DFT results

At the DFT (PBE) level, LiBeAs(100) (P4/nmm) (thickness t = 11.2 Å) shows an E_vac − E_VBM of 4.12 eV.

According to r2SCAN meta-GGA, a sheet of BiTeCl (P63mc) (3 layers) (remark: doubtful) has an E_vac − E_VBM of 4.33 eV.

At the rev-vdW-DF2 level, a 2D form of InSbSeTe2 (R3m) (1 ML) (remark: doubtful) shows an E_vac − E_VBM of 5.05 eV.

At the r2SCAN meta-GGA level, Mg2ZnO3(001) (I4/mmm) (thickness t = 6.3 Å) shows an E_vac − E_VBM of 4.75 eV.

At the DFT (PBE) level, wurtzite-derived magnesium germanium nitride(010) (thickness t = 13.3 Å) shows an E_vac − E_VBM of 5.46 eV.

At the DFT (PBE) level, Pb4SnSe5(11-20) (R-3m) (thickness t = 4.4 Å) shows an E_vac − E_VBM of 4.69 eV.

Measurements on GaSe (P-6m2) find an ionisation energy of 5.4 eV (ultraviolet photoemission in ultrahigh vacuum). At the PBE+D3(BJ) level, a 2D form of 2H epsilon-gallium selenide (2L) shows an E_vac − E_VBM of 5.43 eV.

At the PBE+D3(BJ) level, a 2D form of BiSbSeTe2 (remark: doubtful) shows an E_vac − E_VBM of 5.22 eV.